formula	symmetry	method	average volume per atom [Å³ per atom]	expt.
CaZnPb	P63mc	r2SCAN	24.8	-
PbPtF8	C2	r2SCAN+rVV10	12.7	-
NbPd2	Immm	r2SCAN+rVV10	15.4	-
Ge2SeS	R3m	optB86b-vdW	21.6	-
Li2MgGeO4	C2/m	r2SCAN	8.6	-
Li2VO3	Imm2	r2SCAN+U	8.5	-
RbErO2	R-3m	r2SCAN	16.6	volume = 16.66 Å³/atom (diffraction)
GaSn2Br5	P21/c	r2SCAN+rVV10	31.8	-
KCuTe2	I4/mmm	r2SCAN+rVV10	28.7	-
Ba2MgZnS4	Cm	r2SCAN+rVV10	25.2	-
CaTaO3	Cmcm	r2SCAN+rVV10	11.6	-
ZrGa2	Imma	r2SCAN	17.4	ZrGa2 (Cmmm): volume = 17.69 Å³/atom (diffraction)
BaMo3S3	P63/m	r2SCAN+rVV10	20.3	-
ScZr2N3	I4/mmm	r2SCAN	11.8	-
Ba2PbHfO6	R-3	PBEsol	14.9	-
LiLaOI2	P4/nmm	r2SCAN+D4	28.1	-